## GdFe2Si2 (space group I4/mmm)
LDA (VWN) results
computed energy band gap: 0.0 eV

## lead metaantimonate (PbSb2O6) (space group C2/m), at the lattice parameters of PbV2O6
evGW0@r2SCAN results
computed energy band gap: 2.5 eV
experiment: unstrained PbSb2O6 (P-31m): band gap = 3.54 eV (powder, UV-vis diffuse reflectance)

## TiHf2Nb3C3 (space group R3), on the lattice of TiTa2Nb3C3
PBEsol results
computed energy band gap: 0.0 eV

## TiGaAs (space group P4/nmm)
HSE12s results
computed energy band gap: 0.0 eV

## Al2BP2As (space group P3m1), biaxial ε∥ = -0.5%, (10-10) plane
GW (G₀W₀@r2SCAN) results
computed energy band gap: 1.9 eV

## Sr4PBiO (space group I4mm)
HSE06 results
computed energy band gap: 1.7 eV

## FeRhCoSi (space group F-43m), +2% uniaxial deformation along [001]
HSE12s results
computed energy band gap: 0.0 eV

## TaTiC (space group Cm), at the lattice parameters of TaVC
r2SCAN results
computed energy band gap: 0.0 eV

## Na4SiCN4 (space group C2/m)
DD-r2SCANH results
computed energy band gap: 3.6 eV

## YAgSe2 (space group C2/m), +1% (010) biaxial strain, out-of-plane dimension fixed
HSE12 results
computed energy band gap: 3.0 eV

## CsCl-type iron monosilicide, biaxial ε∥ = +3%, (001) plane
LDA results
computed energy band gap: 0.0 eV
experiment: FeSi (cubic): band gap = 0.06 eV (approximate, at or below 100 K; gap disappears on warming)

## ZrMn2Co2Cu (space group Imm2)
r2SCAN results
remark: not the ground state; doubtful: it relaxed to a cell whose proportions differ from the given one's by over 8%
computed energy band gap: 0.0 eV

## SnGe3S4 (space group Pm), biaxial ε∥ = +1.2%, (001) plane
r2SCAN+rVV10 results
computed energy band gap: 1.4 eV
experiment: Ge0.75Sn0.25S (Pnma): band gap = 1.4 eV (nanostructure, diffuse reflectance)

## FrRbAg2TeSe (space group C2/m)
HISS results
computed energy band gap: 1.4 eV

## Ta2NiIrPt2Zn2 (space group C222), biaxial ε∥ = +0.8%, (001) plane
SOGGA results
computed energy band gap: 0.0 eV

## ScGa2Al2N5 (space group R3m), +1% biaxial strain in the (0001) plane, other dimensions held
HSE06 results
computed energy band gap: 3.7 eV

## InGa2AlP2N2 (space group Pmm2)
mTASK results
computed energy band gap: 0.0 eV

## Al2Te5 (space group Cmc21)
optB88-vdW results
computed energy band gap: 1.1 eV

## GaB2N2P (space group I-4m2), biaxial ε∥ = +1.2%, (001) plane
LDA results
computed energy band gap: 0.8 eV

## MgGaTlSe2Te2 (space group C2), shear strain of +1.5% between the [001] and [010] directions
r2SCANh results
computed energy band gap: 1.3 eV

## half-Heusler VCoSb, P = 2.5 GPa
PBEsol+SOC results
computed energy band gap: 0.0 eV

## RbCsSc2Se4 (space group P-6m2), at the lattice parameters of RbCsSc2S4
evGW@r2SCAN results
computed energy band gap: 3.0 eV

## 3R-tungsten disulphide (space group R3m), biaxial ε∥ = +1.5%, (0001) plane
HSE12s results
computed energy band gap: 1.2 eV
experiment: unstrained WS2 (3R, R3m): optical gap = 2.07 eV

## ZnWN2 (space group P63/mmc)
HSE06 results
computed energy band gap: 0.9 eV

## Ba2CaAl (space group P4/mmm), on the lattice of Sr2CaAl
HSE06 results
computed energy band gap: 0.0 eV

## caesium niobate (CsNbO3) (space group R3m)
r2SCAN results
computed energy band gap: 3.4 eV

## Sc4RhPd3 (space group P4/mmm)
r2SCAN+SOC results
computed energy band gap: 0.0 eV

## CdSiF6 (space group Fm-3m)
r2SCAN+D4 results
computed energy band gap: 6.1 eV

## Sc2As (space group P4/nmm)
LDA results
computed energy band gap: 0.0 eV

## K2Tl2Se3S (space group Fmm2)
DD-r2SCANH results
computed energy band gap: 2.3 eV

## In2GeI4 (space group C2/m), at the lattice parameters of In2SnI4
BEEF-vdW results
computed energy band gap: 1.5 eV

## ZrSe2I2 (space group C2/m), biaxial ε∥ = -1%, (001) plane
HSE06+D3(BJ) results
computed energy band gap: 1.7 eV